Calculated properties

We ran HSE06 hybrid DFT on ZnNiFe4O8 (R3m) and found that its theoretical bandgap energy is 2.19 eV. In experiments on Ni0.5Zn0.5Fe2O4 (alloy, Fd-3m), the optical gap is 1.98 eV (ceramic, direct, sintered at 900 C).

When NiIr2 (Cmcm) is calculated with HSE06 hybrid DFT, the theoretical bandgap energy is 0.00 eV.

We ran HSE06 hybrid DFT on Cs₂SiSe₄ (C2/m) and found that its theoretical bandgap energy is 2.88 eV.

We ran HSE06 hybrid DFT on Na₂Li₃FeO₄ (Pnnm) and found that its theoretical bandgap energy is 4.32 eV.

We ran r2SCAN meta-GGA on KH₂PO₄ (P-1) and found that its theoretical bandgap energy is 5.99 eV. Experiment gives KH2PO4 (tetragonal paraelectric, I-42d) a band gap of 7.6 eV.

We ran HSE06 hybrid DFT on CsNa2Ca2F7 (I4/mmm) and found that its theoretical bandgap energy is 8.75 eV.

When SrPtSi (P2₁3) is calculated with HSE06 hybrid DFT, the theoretical bandgap energy is 0.00 eV.

When MgVSi₂O₆ (C2/c) is calculated with HSE06 hybrid DFT, the theoretical bandgap energy is 3.56 eV.

We ran r2SCAN meta-GGA on Y₃Rh₂Ga₉ (Immm) and found that its theoretical bandgap energy is 0.00 eV.

When KTl₃Mo₂O₈ (P-3m1) is calculated with HSE06 hybrid DFT, the theoretical bandgap energy is 4.36 eV.

We ran r2SCAN meta-GGA on Y2IrPt3Ge4 (P-4m2) and found that its theoretical bandgap energy is 0.00 eV.

We ran r²SCAN+rVV10 on C7H9AuCl2N (C2/m) and found that its theoretical bandgap energy is 1.45 eV.